Computed values

Within rVV10, B2NAs (space group Imm2) (on the lattice of B2NP) is found to have a calculated band gap of 0.00 eV. Cs2Zn3N2Te (space group P6/mmm) was studied in LAK, where its calculated band gap equals 0.62 eV. TiSnPb2O6 (space group P4mm) was studied in DFT (r2SCAN), where its calculated band gap equals 2.02 eV. SnNiCu2 (space group Amm2) (+1% biaxial strain in the (001) plane) was studied in DFT (PBE), where its calculated band gap equals 0.00 eV. Sn2LaRbO6 (space group P4/mmm) (+1.5% biaxial strain in the (100) plane) was studied in HSE06@PBE, where its calculated band gap equals 2.67 eV. B2AsSb (space group P3m1) was studied in PBE0, where its calculated band gap equals 1.90 eV. SrMgNi4O8 (space group I-4m2) (spins ferromagnetic) was studied in DFT (PBEsol) (remark: doubtful: the gap is so narrow that the bands may be crossed or inverted), where its calculated band gap equals 0.07 eV. zinc-blende GaN (space group F-43m) was studied in r²SCAN+D4, where its calculated band gap equals 2.19 eV. When it is measured, the band gap is 3.3 eV (zincblende, 0 K). half-Heusler FeNbSb (+1.5% uniaxial strain along [001]) was studied in WC, where its calculated band gap equals 0.48 eV. As measured, unstrained FeNbSb (F-43m) has a band gap of 0.51 eV (at an unstated temperature, from high-temperature transport measurements). Sc2Ge2Te5 (space group P-3m1) was studied in hybrid DFT (HSE06), where its calculated band gap equals 1.02 eV. ZrO2 (space group P42/nmc) (-1.5% uniaxial strain along [001]) was studied in RPBE, where its calculated band gap equals 3.95 eV. Measurements on unstrained ZrO2 (tetragonal, P42/nmc) find a band gap of 5.8 eV. Within MS2, Cd2SSe (space group P-4m2) is found to have a calculated band gap of 1.13 eV. Within DFT (PBEsol), WVZrC2 (space group R3m) (+1.2% biaxial strain in the (0001) plane) is found to have a calculated band gap of 0.00 eV. ScSi2NbO8 (space group I-4m2) was studied in hybrid DFT (HSE06), where its calculated band gap equals 4.38 eV. Within DFT (PBE), Ir4GeSi3 (space group R3) is found to have a calculated band gap of 0.00 eV. Within DFT (PBE), Si6CGe5 (space group P3m1) (+3% biaxial strain in the (0001) plane) is found to have a calculated band gap of 0.00 eV.